tetragonal Rb2GeF2Cl4 [No. 139]; r2SCAN+D3(BJ)-ATM; volume: 25 Å³ per atom
tetragonal RePt3 intermetallic [No. 139]; HISS; elastic constant C13: 262.1 GPa; elastic constant C33: 502.3 GPa; elastic constant C44: 206.0 GPa; Poisson's ratio (Hill average): 0.296; longitudinal speed of sound in a polycrystal: 5.075 km/s; transverse speed of sound in a polycrystal: 2.734 km/s
orthorhombic TaGa2SbO8 [No. 65]; RPA@r2SCAN; formation energy: -2.2 eV per atom
trigonal strontium gallium hydride (SrGa2H2) [No. 164]; LDA; volume: 14 Å³ per atom [measured: volume = 15.71 Å³/atom (diffraction)]
hexagonal Pd2Ge, (0001) plane strained biaxially by -1%; PBEsol; volume: 15 Å³ per atom
Ga2Al2PSb3 [Pmm2]; r2SCAN; mean electron effective mass: 0.15 electron masses
tetragonal MoIr intermetallic [No. 123], constrained to the VIr lattice; r2SCAN; lowest optical phonon at the zone centre (negative if imaginary): 171.7 cm⁻¹
Al2B [P63/mmc]; r2SCAN (remark: doubtful); density of states within about 0.2 eV of the Fermi level: 0.381 states/eV per atom
cubic Mn2CoAl intermetallic [No. 216], -1% strain applied along the [001] axis; HLE17; largest spin moment on one atom: 3.761 μB
Ti5Si [Cmmm]; r2SCAN; density: 4.591 g/cm³; mean distance to the nearest neighbour: 2.734 Å; lattice constant a: 3.907 Å; lattice constant b: 12.96 Å; lattice constant c: 3.820 Å; mean distance from the Si site to its 12 nearest neighbours: 2.815 Å
tetragonal Li2KPS4 [No. 121]; HSE06; lowest optical phonon at the zone centre (negative if imaginary): 86.59 cm⁻¹
InGaP2 [C2/m]; HSE06; volume: 19 Å³ per atom
cubic GaP; PBEsol; volume: 20 Å³ per atom [measured: volume = 20.24 Å³/atom (diffraction)]
tetragonal calcium nickel phosphide (Ca2Ni3P4) [No. 115]; PBEsol; volume: 15 Å³ per atom
monoclinic PtSeS [No. 10]; BEEF-vdW (remark: doubtful: it relaxed to a cell whose proportions differ from the given one's by over 8%); energy of mixing from PtS2 and PtSe2 in the R-3m structure: 3.762 meV/atom
tetragonal AlGa2BN4 [No. 111], (001) plane strained biaxially by +1.5%; MS2; energy relative to the unstrained cell: 4.512 meV/atom; mean in-plane stress, positive in tension: 4.995 GPa
YCrF6 [R-3], -4.5% biaxial strain in the (0001) plane; r2SCAN (remark: without LO-TO splitting); highest zone-center phonon frequency: 627 cm⁻¹
VPt2Al [Fm-3m]; PBEsol (remark: doubtful: the cell is unstable against strain in DFT); elastic constant C11: 152.0 GPa; elastic constant C12: 239.7 GPa; elastic constant C44: 64.45 GPa
Sc6Au4AlIn [I4/mmm]; PET-OMat-S (machine-learned potential); lowest optical phonon at the zone centre (negative if imaginary): 29.14 cm⁻¹
rhombohedral tin sulfide (SnS2) [No. 166], (0001) plane strained biaxially by -1.6%; rev-vdW-DF2; energy relative to the unstrained cell: 5.211 meV/atom; mean in-plane stress, positive in tension: -2.304 GPa
trigonal beryllium cadmium zinc telluride (Be2CdZnTe4) [No. 156]; GAM; volume: 29 Å³ per atom
trigonal B4N3As [No. 156], (0001) plane strained biaxially by +1.2%; PBEsol; resistivity from phonons at 300 K (in the basal plane): 50.30 μΩ cm; resistivity from phonons at 300 K (along c): 218.8 μΩ cm; electron-phonon coupling constant λ: 0.862; electrons' mean free path at 300 K: 3.378 nm
monoclinic In3AlPAsSb2 [No. 8]; r2SCAN; density: 5.078 g/cm³; mean distance to the nearest neighbour: 2.611 Å; lattice constant a: 14.58 Å; lattice constant b: 4.347 Å; lattice constant c: 7.554 Å; β of the conventional cell: 99.93 °
TaTi3Au2 [Amm2]; HISS; density of states within about 0.2 eV of the Fermi level: 0.614 states/eV per atom
hcp Al [P63/mmc]; r2SCAN; resistivity from phonons at 300 K (in the basal plane): 2.655 μΩ cm; resistivity from phonons at 300 K (along c): 2.173 μΩ cm; electron-phonon coupling constant λ: 0.439; electrons' mean free path at 300 K: 21.22 nm [measured: Al (Fm-3m): resistivity = 2.655 μΩ cm (293 K, 99.99+% pure), electron–phonon coupling constant = 0.4; Al (fcc, Fm-3m): resistivity = 2.7 μΩ cm (298 K)]
cubic PtCu2Al intermetallic [No. 216]; LDA; volume: 13 Å³ per atom
orthorhombic GaAsO4 [No. 20]; r2SCAN; mean electronic relative permittivity: 2.750; long-wavelength refractive index (mean over directions): 1.658
Al2SiO5 [Cmcm]; r2SCAN (remark: without LO-TO splitting); highest zone-center phonon frequency: 1005 cm⁻¹
trigonal MoTa3Ge2C2 [No. 156]; SOGGA; formation energy: -0.5 eV per atom
Sr2SCl2 [R-3m]; LDA; mean electron effective mass: 0.60 electron masses
rhombohedral GeSbSe3 [No. 148]; r2SCAN+D3(BJ); formation energy: -0.3 eV per atom
rhombohedral sodium rhodium selenide (NaRhSe2) [No. 166]; MACE-MPA-0 (machine-learned potential); shear modulus (Hill average): 20.90 GPa; Young's modulus (Hill average): 53.83 GPa; elastic constant C11: 102.8 GPa; elastic constant C12: 41.09 GPa; elastic constant C13: 24.29 GPa; elastic constant C33: 41.78 GPa